Simulation summary

At the HSE06 level, TaNb2W8 (C2/m) (remark: doubtful: it includes the strain energy of another functional's geometry) shows an enthalpy of formation of -0.07 eV atom⁻¹.

At the rVV10 level, V2Sn3Se10 (vanadium tin selenide) (C2/m) shows a net spin moment of 0.11 μ_B/atom.

At the PBEsol level, the (1 0 0) face of FrAsSe3 (P21) (14.8 Å thick film) shows an ionisation energy of 3.85 eV.

According to HSE06, a neutral vacant Mo site (Va_{Mo}) (site 1 of 5) in Ti2VMo5N4 (titanium vanadium molybdenum nitride) (Pmm2) (24-site supercell) has an average DOS within approximately ±0.4 eV of the Fermi level of 0.398 states/eV per atom.

At the HSE06 level, Ca4PbGeO8 (Cmmm) shows a volumetric mass density of 5.092 g/cm³, a mean nearest-neighbour distance of 2.012 Å, a cell length a of 5.609 Å, a unit-cell parameter b of 11.86 Å, a cell length c of 5.569 Å and an average distance between Ge and its 6 nearest neighbours of 1.878 Å.

According to DD-r²SCANH, S replacing P (S_{P}) in RbK2P (rubidium potassium phosphide) (Fm-3m) (1/8 substitution) has a calculated largest energy gap near the Fermi level of 1.316 eV and a maximum site-projected spin moment of 0.011 Bohr magnetons.

At the PBEsol level, the (11-20) face of Ni2AuInSb (nickel gold indium antimonide) (P3m1) (6.3 Å thick film) shows a γ_surf of 1.11 J m⁻².

At the r2SCAN level, HoMn2Si2 (holmium manganese silicide) (I4/mmm) shows a net spin moment of 1.71 μ_B/atom. Measurements on it find a saturation moment per atom of 1.33 μB (ThCr2Si2 type, powder, 4.2 K, at 20 kOe, Faraday method).

According to revM06, vanadium replacing Zn in sphalerite zinc telluride (doped with 25% vanadium) has a net spin magnetic moment per cell of 3 Bohr magnetons and a maximum site-projected spin moment of 2.681 Bohr magnetons.

At the rev-vdW-DF2 level, the (10-10) face of PbCdSe2 (lead cadmium selenide) (P63mc) (3.7 Å thick film) shows an ionisation energy of 5.26 eV.

According to r²SCAN+rVV10, CdSnZn2Te4 (I-4) has an atomic volume of 33.4 Å³/atom.

According to PET-OMat-S (machine-learned potential), Si substituting for Sn in ScZr3Sn2 (P-4m2) (1 in 8) has a substitutional energy of -0.47 eV.

According to HSE06, a neutral Pb-on-Te antisite (Pb_{Te}) (next to 3 Cd, 2 Pb and 1 Sn) in PbCdSnTe3 (lead cadmium tin telluride) (P1) (relative to the pure elements, supercell of 36 atoms) (remark: doubtful: it includes the strain energy of another functional's geometry) has an E_form of 1.92 eV.

According to MS1, the (10-11) face of Ti3Al (trititanium aluminide) (P63/mmc) (16.8 Å thick film) has a workfunction of 3.89 eV.

According to HSE06, Sn replacing Sb (Sn_{Sb}) (3-fold site) in Ra3Mg2Sb4 (radium magnesium antimonide) (C2/m) (1/16 substitution) has a calculated HOMO-LUMO gap of 0.000 eV.

At the MACE-MPA-0 (machine-learned potential) level, CaFeCoC2 (calcium iron cobalt carbide) (I-4m2) shows an elastic constant C44 of 40.00 GPa and a ν_H of 0.248.

At the AM05 level, the (1 1 0) face of Hf-Cr-Ru-Al compound HfCrRuAl (F-43m) (11.0 Å thick film) shows a net spin moment of 0.75 μ_B/atom.

At the OFR2 level, a neutral B interstitial in Co3Pd (P4/mmm) (32-atom cell) shows an average DOS within approximately ±0.4 eV of the Fermi level of 1.050 states/eV per atom, a spin polarization near the Fermi level of -68.16 % and a maximum site-projected spin moment of 1.860 Bohr magnetons.

At the HSE06 level, scheelite lanthanum niobate shows an atomic volume of 14.1 Å³/atom. When LaNbO4 (C2/c) is measured, the volume is 13.85 Å³/atom (diffraction).

According to r2SCAN, DyAgTe2 (dysprosium silver telluride) (P-421m) has an atomic volume of 30.2 Å³/atom.

At the r²SCAN+D3(BJ) level, a sheet of SrMg2I6 (strontium magnesium iodide) (C2/m) (2 ML) shows an ionisation energy of 6.79 eV.

According to r²SCAN+SOC, P replacing Si (P_{Si}) (site 1 of 5) in Ge8Si5C3 (Cm) (1/15 substitution) has an average DOS within approximately ±0.4 eV of the Fermi level of 0.144 states/eV per atom.

According to PBEsol, Rh replacing Si (Rh_{Si}) in 2H-silicon carbide (1/36 substitution) (remark: doubtful) has a calculated largest energy gap near the Fermi level of 0.898 eV. In the lab, undoped SiC (2H, P63mc) shows a band gap of 3.33 eV (indirect).

At the rev-vdW-DF2 level, the (010) surface of Sr2Ag (C2/m) (8.6 Å film) (remark: doubtful: it includes the strain energy of another functional's geometry) shows a γ_surf of 0.56 J m⁻².